Computed values

When SiTeO<sub>4</sub> (Cmmm) is calculated with PBEsol, the formation energy is -1.64 eV per atom.
We ran r2SCAN on HfMoV2O8 (P2) (remark: doubtful: it includes the strain energy of another functional's geometry) and found that its formation energy is -2.68 eV per atom.
We ran PBEsol on spinel CdAl<sub>2</sub>S<sub>4</sub> (Fd-3m) and found that its formation energy is -1.02 eV per atom.
When InGaAlN<sub>3</sub> (P3m1) is calculated with MACE-MPA-0 (machine-learned potential), the formation energy is -0.56 eV per atom.
When paraelectric LiNbO<sub>3</sub> (R-3c) is calculated with PW91, the formation energy is -2.65 eV per atom. Experiment gives LiNbO3 (rhombohedral, R3c) a formation enthalpy of -1342 kJ/mol (powder, 298 K, oxide melt solution calorimetry with thermochemical cycle).
We ran PET-OMat-S (machine-learned potential) on Pb2CdSe3 (Immm) and found that its formation energy is -0.53 eV per atom.
When Cr<sub>2</sub>MnSb<sub>3</sub> (P-3m1) is calculated with PBE (remark: doubtful: it includes the strain energy of another functional's geometry), the formation energy is 0.07 eV per atom.
When SnMoTe<sub>4</sub> (P2/m) is calculated with r²SCAN+rVV10, the formation energy is -0.10 eV per atom.
When W<sub>2</sub>TiVO<sub>8</sub> (Cmm2) is calculated with PBEsol, the formation energy is -2.39 eV per atom.
We ran PET-OMat-S (machine-learned potential) on MnNi<sub>2</sub>Sb (P4<sub>2</sub>/mmc) (remark: not the ground state) and found that its formation energy is 0.00 eV per atom.
We ran SevenNet-0 (machine-learned potential) on NbWMo<sub>2</sub> (Fm-3m) and found that its formation energy is -0.17 eV per atom.
When GdNaInHg (P4/nmm) is calculated with r2SCAN, the formation energy is -0.38 eV per atom.
When In2Ga2As3Sb (Amm2) is calculated with PET-OMAD-S (machine-learned potential), the formation energy is -0.18 eV per atom.
We ran PBE+D3(BJ) on AlTaSe<sub>4</sub> (P2/m) and found that its formation energy is -0.70 eV per atom.
We ran PBEsol on Sn3Si7 (R3m) and found that its formation energy is 0.15 eV per atom.
We ran LDA on Sn2Ge2Se3Te3 (Cm) and found that its formation energy is -0.19 eV per atom.